[DFT-HSE06] InGaBi2, thin (110)-oriented layer, film thickness ~13 Å, plane indexed on the ordered lattice, As replacing the outermost Bi atoms: calculated band-gap energy = 0.00 eV
[r2SCAN+rVV10] monoclinic K2Zn3O4 [C2/c], neutral zinc vacancy (site 1 of 2), 36-atom supercell, elemental reference states: defect formation enthalpy ΔHf = 4.76 eV
[BEEF-vdW] orthorhombic Cu2SiSeTe2 [Cmc21] (remark: doubtful: it includes the strain energy of another functional's geometry): formation energy = -0.09 eV atom⁻¹
[DFT-r2SCAN] hexagonal WMoIr3Co3 [P-6m2], manganese-for-cobalt substitution, 1 out of 9: DOS near EF (about ±0.4 eV) = 0.591 states/eV per atom, spin polarisation of the electronic states near the Fermi level = -6.41 %, cell spin magnetic moment = 12.94 μB, largest single-site spin moment (m_max) = 3.426 μB
[revPBE0] chalcopyrite AgAlSe2 [I-42d], nickel-for-silver substitution, 1 out of 8: calculated max. energy gap near EF = 2.741 eV, calculated HOMO-LUMO gap = 2.741 eV, cell spin magnetic moment = 1 μB, largest single-site spin moment (m_max) = 0.934 μB [experimental value: undoped AgAlSe2 (I-42d): band gap 2.55 eV]
[DFT-HSE06] monoclinic Ga2NP [Cm], (010) slab, d_slab = 3.5 Å: surface formation energy = 0.39 J/m²
[TM] rhombohedral TaV3Te8 [R-3m]: DOS near EF (about ±0.4 eV) = 0.648 states/eV per atom, spin polarisation of the electronic states near the Fermi level = 44.18 %, largest single-site spin moment (m_max) = 1.375 μB
[HSE06+D3] rhombohedral H6SeSBr2 [R3m]: G_VRH = 6.85 GPa, VRH-averaged elastic modulus E = 17.34 GPa, second-order elastic constant C11 = 32.66 GPa, second-order elastic constant C12 = 12.00 GPa, second-order elastic constant C13 = 10.61 GPa, second-order elastic constant C33 = 9.14 GPa
[DFT-r2SCAN] monoclinic InGaAl4N2P4 [Cm]: formation energy = -0.68 eV atom⁻¹
[DFT-HSE06] orthorhombic In2AlN2P [Imm2], (010) slab, d_slab = 10.0 Å: work function φ = 3.68 eV
[MS1] CoPt [P4/nmm], (001) surface, 7.2 Å film (remark: doubtful): magnetic moment per atom = 1.14 Bohr magnetons per atom
[SevenNet-0 (machine-learned potential)] orthorhombic TiTaNbMo6 [Fmm2]: G_VRH = 29.29 GPa, VRH-averaged elastic modulus E = 83.91 GPa, Poisson's ratio (Hill) = 0.432, aggregate compressional wave velocity VP = 4.953 km s⁻¹, polycrystalline transverse sound velocity = 1.708 km s⁻¹, Debye temperature from elastic constants = 227.1 K
[DFT-PBEsol] monoclinic In8Te3Se2S3 [Cm]: DOS near EF (about ±0.4 eV) = 0.436 states/eV per atom
[DFT-HSE06] monoclinic SrCaPb2Te4 [P2/m]: volume per atom = 35.1 A^3/atom
[HLE16] monoclinic Hg2InAlCl4 [Cm], neutral indium vacancy, cell size N_atoms = 32: calculated max. energy gap near EF = 2.182 eV, calculated HOMO-LUMO gap = 0.000 eV
[r2SCAN+rVV10] cubic MnCo4In [F-43m], neutral cobalt antisite on the manganese site, 24-atom supercell, elemental reference states: defect formation enthalpy ΔHf = 1.12 eV